Computed values

According to PBEsol, ZrSi5N8 (R-3m) (remark: without LO-TO splitting) has a highest zone-center phonon frequency of 926 cm-1.
At the r2SCAN level, ordered GaP0.5As0.5 (P-4m2) (remark: without LO-TO splitting) shows a highest zone-center phonon frequency of 366 cm-1.
At the PBE level, SrMg2N2 (P-3m1) (remark: without LO-TO splitting) shows a highest zone-center phonon frequency of 476 cm-1.
At the PBE level, ordered Cd0.5Zn0.5S (P3m1) (remark: without LO-TO splitting) shows a highest zone-center phonon frequency of 307 cm-1.
According to CHGNet 0.3.0 (machine-learned potential), Mg3Cd (Pm-3m) (+2.4% uniaxial strain along [001], other dimensions held) (remark: without LO-TO splitting) has a highest zone-center phonon frequency of 182 cm-1.
As measured, unstrained CuBr (F-43m) has a highest zone-centre phonon of 138 cm⁻¹ (single crystal, 80 K, Raman). At the PBEsol level, γ-cuprous bromide (+2% (111) biaxial strain, out-of-plane dimension fixed) (remark: without LO-TO splitting) shows a highest zone-center phonon frequency of 130 cm-1.
According to PET-OMAD-S (machine-learned potential), ordered Sn0.2Si0.8C (Cm) (remark: without LO-TO splitting) has a highest zone-center phonon frequency of 846 cm-1.
According to PBE, Zn2Al5 (C2/m) (remark: without LO-TO splitting) has a highest zone-center phonon frequency of 308 cm-1.
According to PET-MAD-S 1.6 (machine-learned potential), TiGe3Si2N8 (Pm) (remark: without LO-TO splitting) has a highest zone-center phonon frequency of 981 cm-1.
According to PBEsol, Na3Ag3O2I2 (P-4m2) (remark: without LO-TO splitting) has a highest zone-center phonon frequency of 396 cm-1.
According to PET-OMat-S (machine-learned potential), ordered AlAs0.5Sb0.5 (R3m) (remark: without LO-TO splitting) has a highest zone-center phonon frequency of 349 cm-1.
At the WC level, RhCd2 (P4/mmm) (+0.8% (001) biaxial strain) (remark: without LO-TO splitting) shows a highest zone-center phonon frequency of 228 cm-1.
According to PBEsol, a freestanding sheet of MoTe4Br (uniaxial strain of +1% in the sheet plane, transverse to the shortest primitive vector) (remark: without LO-TO splitting) has a highest zone-center phonon frequency of 287 cm-1.
According to PET-OMat-S (machine-learned potential), SnSi5 (I-4m2) (remark: without LO-TO splitting) has a highest zone-center phonon frequency of 470 cm-1.
According to Stillinger-Weber (force field), Hg4TeSSe2 (Pm) (remark: without LO-TO splitting) has a highest zone-center phonon frequency of 325 cm-1.
According to EAM (force field), hcp elemental silver (-2.4% (0001) biaxial strain) (remark: without LO-TO splitting) has a highest zone-center phonon frequency of 170 cm-1.